Computed values

compound, symmetry, method, theoretical band-gap energy [eV], measured
LiSc2Ru, Fm-3m, r2SCAN, 0.0, -
LaRhSn₂, No. 63, r²SCAN+rVV10, 0.0, -
GaN, -, r²SCANh, 3.1, band gap 3.5 eV (wurtzite)
Sr₂CuO₂Br, No. 166, r²SCAN+rVV10, 2.8, -